{"compound": "triclinic CdHg5S4Se2", "space_group": "P1", "method": "r²SCAN+D3(BJ)", "calculated electronic band gap [eV]": 1.3}
{"compound": "monoclinic MgAsSe2Br", "space_group": "C2/m", "method": "PET-OMat-S (machine-learned potential)", "volume per atom [Å³/atom]": 26}
{"compound": "YRh3P", "space_group": "I4mm", "method": "PET-OMAD-S (machine-learned potential)", "lowest optical-branch frequency at the BZ center (negative for an imaginary mode) [cm^-1]": 114.1}
{"compound": "rhombohedral SrCaPt3Zn", "space_group": "R3m", "method": "PBEsol", "electronic DOS in a window of about ±0.2 eV centered on the Fermi energy [states/eV per atom]": 0.288}
{"compound": "GaBNAs", "space_group": "P-6m2", "method": "evGW@r²SCAN", "calculated electronic band gap [eV]": 0.4}
{"compound": "tetragonal LiLa2AuO2Se2", "space_group": "P-4m2", "system": "+1.6% biaxial strain parallel to (001)", "method": "r²SCAN+D3(BJ)-ATM", "lowest optical-branch frequency at the BZ center (negative for an imaginary mode) [cm^-1]": 20.55, "mean clamped-ion dielectric constant": 6.885, "static refractive index n(0) averaged over directions": 2.624}
{"compound": "rhombohedral Th3As4", "space_group": "R-3m", "method": "PBEsol", "bulk modulus K [GPa]": 80}
{"compound": "tetragonal TaNi2Si2", "space_group": "I4/mmm", "system": "in the unit cell of HfNi2Si2", "method": "HSEsol", "lowest optical-branch frequency at the BZ center (negative for an imaginary mode) [cm^-1]": 88.97}
{"compound": "monoclinic Sc4N2O3", "space_group": "C2/m", "method": "r2SCAN", "static k value": 21}
{"compound": "monoclinic Na2MoO2Se2", "space_group": "C2/c", "system": "in the unit cell of Na2MoO2S2", "method": "PBEsol", "calculated electronic band gap [eV]": 0.9}
{"compound": "rhombohedral Ga3AlN3As", "space_group": "R3m", "method": "r2SCAN", "E_f [eV per atom]": -0.5}
{"compound": "tetragonal YPd3P", "space_group": "I4mm", "method": "PET-OMAD-S (machine-learned potential)", "remark": "without LO-TO splitting", "ω_max(Γ) [cm^-1]": 422}
{"compound": "tetragonal ScInN2", "space_group": "P-4m2", "method": "r2SCAN", "volume per atom [Å³/atom]": 15}
{"compound": "cubic Nb3Sb", "space_group": "Pm-3n", "system": "+2.4% biaxial strain parallel to (110)", "method": "HSE06", "calculated electronic band gap [eV]": 0.0, "experiment": "unstrained Nb3Sb (Pm-3n): band gap = 0 eV (a metal, no gap)"}
{"compound": "tetragonal CaMgYZn", "space_group": "P4mm", "method": "r2SCAN", "average band velocity magnitude at EF [10⁵ m/s]": 3.407, "Drude plasma energy ħω_p averaged over directions [eV]": 3.538, "intraband plasma frequency ωp (E ∥ ab) [eV]": 3.531, "unscreened plasma frequency along c [eV]": 3.552, "(ρλ)_avg over directions [10⁻¹⁶ Ω m²]": 17.73, "product of resistivity and electron mean free path in the ab plane [10⁻¹⁶ Ω m²]": 18.22}
{"compound": "tetragonal YCuNiP2", "space_group": "I-4m2", "method": "PET-OMat-S (machine-learned potential)", "remark": "doubtful: the cell is unstable against strain in DFT", "Hill-averaged shear modulus GH [GPa]": 49.40, "aggregate Young's modulus Y (VRH) [GPa]": 130.5, "elastic stiffness coefficient c11 [GPa]": 223.2, "elastic stiffness coefficient c12 [GPa]": 55.89, "elastic stiffness coefficient c13 [GPa]": 95.13, "elastic stiffness coefficient c33 [GPa]": 157.9}
{"compound": "rhombohedral HfZr3F8", "space_group": "R3m", "method": "v2-sregTM", "calculated Eg^dir [eV]": 1.829}
{"compound": "rhombohedral Ge3ScGaTe6", "space_group": "R3m", "method": "rVV10", "E_f [eV per atom]": -0.4}
{"compound": "Y3Sc3PtSi2", "space_group": "P-62m", "method": "PBEsol", "volume per atom [Å³/atom]": 22}
{"compound": "triclinic CsScGeBr3Cl3", "space_group": "P1", "method": "LAK", "remark": "doubtful", "directionally averaged hole effective mass (harmonic mean) [m_e]": 5.335}
{"compound": "orthorhombic SnSiGe2", "space_group": "Pmm2", "system": "at p = 4.5 GPa", "method": "r2SCAN", "longest Si–neighbour distance in the first coordination sphere [Å]": 2.530, "change in cell volume [%]": -5.693}
{"compound": "Mg5SSe4", "space_group": "Immm", "method": "PBEsol", "bulk modulus K [GPa]": 68}
{"compound": "CaSnF6", "space_group": "P312", "system": "at 8 GPa", "method": "r2SCAN", "change in cell volume [%]": -15.10}
{"compound": "PNSe", "space_group": "I212121", "method": "r2SCAN", "E_f [eV per atom]": -0.1}
{"compound": "MAX-phase Zr2InN", "system": "+1.5% biaxial strain parallel to (0001)", "method": "PET-OMat-S (machine-learned potential)", "volume per atom [Å³/atom]": 18}
{"compound": "rhombohedral Sc2Pd3In2", "space_group": "R-3m", "method": "optB88-vdW", "remark": "doubtful: it includes the strain energy of another functional's geometry", "E_f [eV per atom]": -0.7}
{"compound": "cassiterite (SnO2)", "system": "+3.6% uniaxial strain parallel to [001]", "method": "rigid-ion Morse (force field)", "volume per atom [Å³/atom]": 12, "experiment": "unstrained SnO2 (P42/mnm): volume = 11.92 Å³/atom (diffraction)"}
{"compound": "monoclinic CsCl2", "space_group": "C2/m", "method": "HISS", "calculated Eg^dir [eV]": 5.048}
{"compound": "hexagonal LuCuSn", "space_group": "P6_3/mmc", "method": "r2SCAN", "calculated density [g/cm^3]": 9.638, "mean nearest-neighbour (NN) spacing [Å]": 2.756, "a [Å]": 4.446, "c lattice constant [Å]": 7.192, "avg. NN distance at the Sn site (3 neighbors) [Å]": 2.567, "experiment": "a = 4.457, c = 7.093 Å (CaIn2 type)"}
{"compound": "zinc-blende SiGe", "system": "+1% biaxial strain parallel to (111)", "method": "r2SCAN", "a [Å]": 5.574, "calculated density [g/cm^3]": 3.863, "mean nearest-neighbour (NN) spacing [Å]": 2.402, "minimum first-shell distance around Ge [Å]": 2.402, "longest Ge–neighbour distance in the first coordination sphere [Å]": 2.418, "εzz (z normal to the (111) plane) [%]": -0.343}
{"compound": "GaAlNP", "space_group": "Pmc21", "method": "PBEsol", "Hill-averaged shear modulus GH [GPa]": 65.85, "aggregate Young's modulus Y (VRH) [GPa]": 167.4, "νH": 0.271, "empirically estimated Vickers hardness [GPa]": 9.944, "longitudinal wave velocity of the polycrystalline aggregate [km/s]": 7.325, "shear sound speed (polycrystalline) [km/s]": 4.104}
{"compound": "monoclinic SrPb5S6", "space_group": "C2/m", "method": "LDA", "remark": "doubtful: it includes the strain energy of another functional's geometry", "E_f [eV per atom]": -0.9}